Crystal, Space group, Case, Functional, Remark, Result, measured
Ta2Mo, P4/mmm, -, optB88-vdW, -, volume 17 Å³ per atom, -
rhombohedral KYSe2, R-3m, -, PET-OMat-S (machine-learned potential), without LO-TO splitting, highest zone-center phonon 205 cm⁻¹, -
Tl3VSeS3, R3m, -, vdW-DF2, -, volume 31 Å³ per atom, -
orthorhombic Pb2SrS3, Immm, -, DFT-HSE06, -, lowest optical phonon at the zone centre (negative if imaginary) 27.14 cm⁻¹, -
beta-BeO, -, uniaxial strain ∥ [001]: +1%, r2SCAN0, -, computed band gap 10.3 eV, "unstrained BeO (wurtzite, P63mc): band gap 10.6 eV"
trigonal GeSiC, P-3m1, -, HSE12s, -, computed band gap 0.0 eV, -
tetragonal Mo2IrNi, P4/mmm, -, PET-OMAD-S (machine-learned potential), without LO-TO splitting, highest zone-center phonon 208 cm⁻¹, -
orthorhombic Au3Cu5, Cmmm, -, DFT-HSE06, -, computed band gap 0.0 eV, -
trigonal Ga5AlP4As2, P3m1, uniaxial strain ∥ [11-20]: +1%, M06-SX, -, computed band gap 1.2 eV, -
rhombohedral NaGeCl3, R3c, -, r2SCAN50, -, computed band gap 7.2 eV, -
hexagonal FeGa2Al6, P-62m, -, AM05, -, formation energy -0.1 eV per atom, -
tetragonal CaPtIn5, P4/mmm, -, DFT-PBEsol, -, volume 23 Å³ per atom, -
trigonal Pb2CdS2Se, P-3m1, -, GLLB-SC, -, hole mass (harmonic mean over directions) 0.529 m_e, -
hexagonal HfWRuC, P-6m2, -, SevenNet-l3i5 (machine-learned potential), -, formation energy -0.3 eV per atom, -
CuZr3N, Pmmm, -, r2SCAN+rVV10, -, density of states within about 0.2 eV of the Fermi level 0.640 states/eV per atom, -
orthorhombic Pt5Ag, Cmmm, constrained to the Pt5Cu lattice, SCAN+rVV10, -, density of states within about 0.2 eV of the Fermi level 0.901 states/eV per atom, -